Formula	Symmetry	System	Theory	Remark	Result	expt.
InSeBr	P6_3mc	-	HSE06+D3	-	calculated direct band gap 2.673 eV	-
MgS	R3m	-	hybrid DFT (HSE06)	-	calculated direct band gap 4.525 eV; harmonic mean of the directional hole effective masses 0.733 m_e	-
Ca3HfZrO7	I4mm	-	evGW0@r²SCAN	-	calculated direct band gap 5.632 eV	-
In3AlP2Sb2	Amm2	+2% uniaxial strain along [100]	SCAN	doubtful: the gap is so narrow that the bands may be crossed or inverted	calculated direct band gap 0.130 eV	-
In3Ga2As2Sb3	C2	-	hybrid DFT (HSE06)	-	calculated direct band gap 0.440 eV	-
3R-MoSe2	-	uniaxial strain ε = +1% along [0001]	HSE06+D3	-	calculated direct band gap 2.045 eV; harmonic mean of the directional hole effective masses 0.911 m_e	MoSe2 (phase not stated): hole mass = 0.67 m_e (monolayer, spin-resolved, lighter of two spin-split valence bands); unstrained MoSe2 (P63/mmc): smallest direct gap = 1.54 eV (spectroscopic ellipsometry)
MgCdZnTe3	P6_3mc	-	DFT (PBEsol)	-	calculated direct band gap 0.993 eV	-
MoH3F3	R3m	external pressure of 12 GPa	r²SCAN+D3(BJ)	-	calculated direct band gap 3.596 eV	-